* cesium silver oxide (Cs2AgO) [C2/m, No. 12]: r2SCAN volume 33.9 Å^3/atom
* MoCl3 [P63/mcm]: r2SCAN+rVV10 volume 25.8 Å^3/atom [measured: MoCl3 (C2/c): volume 22.32 Å³/atom (diffraction)]
* scandium vanadium hydride (Sc3VH11) [P4/mmm, No. 123]: r2SCAN volume 6.8 Å^3/atom
* sodium perchlorate (NaClO4) [I-42m, No. 121]: r2SCAN volume 13.1 Å^3/atom [measured: NaClO4 (Cmcm): volume 13.58 Å³/atom (diffraction)]
* potassium bismuth titanium oxide (KBiTi2O6) [Pmma, No. 51]: PBEsol volume 12.7 Å^3/atom
* Gd4C2SeF2 [R-3m]: r2SCAN volume 17.9 Å^3/atom
* lithium iron oxide (Li2FeO3) [P31, No. 144]: r2SCAN+U volume 8.4 Å^3/atom
* indium titanium chloride (InTiCl3) [C2/c, No. 15]: r2SCAN+U+rVV10 volume 25.4 Å^3/atom
* SrO [Pm-3m]: r2SCAN+rVV10 volume 14.7 Å^3/atom [measured: SrO (Fm-3m): volume 17.19 Å³/atom (298 K, diffraction)]
* zirconium titanium arsenide (ZrTiAs) [Pnma, No. 62]: r2SCAN volume 17.7 Å^3/atom
* PbHSBr [C2/m, No. 12]: r2SCAN+rVV10 volume 23.4 Å^3/atom
* PrNbO4 [C2/c]: r2SCAN volume 13.7 Å^3/atom
* Hg2GeTe4 [I-4, No. 82]: r2SCAN+rVV10 volume 32.6 Å^3/atom
* Heusler AlVMn2: PBE volume 12.3 Å^3/atom
* Tl3Be2Br11 [C2]: r2SCAN+rVV10 volume 30.5 Å^3/atom
* rubidium beryllium phosphide (Rb2BeP2) [Cmc21, No. 36]: r2SCAN+rVV10 volume 24.9 Å^3/atom
* silver zinc iodide (AgZnI3) [Cm, No. 8]: r2SCAN+rVV10 volume 34.6 Å^3/atom
* hexagonal barium vanadium trisulfide: r2SCAN volume 22.4 Å^3/atom [measured: volume 22.06 Å³/atom (diffraction)]
* sodium yttrium manganese oxide (Na3YMn2O6) [P-1, No. 2]: r2SCAN+U+rVV10 volume 11.7 Å^3/atom
* Fe4Co2NiIr intermetallic [P4/mmm, No. 123]: r2SCAN volume 12.0 Å^3/atom
* K2PtCl6-type rubidium hexachlorohafnate: r2SCAN0 volume 29.3 Å^3/atom
* Zn2B2O5 [C2/c]: r2SCAN volume 11.3 Å^3/atom
* Ca2VReO6 [P21/c]: r2SCAN+U volume 11.4 Å^3/atom
* manganese thorium nitride (Mn3ThN4) [I-42m, No. 121]: r2SCAN volume 11.9 Å^3/atom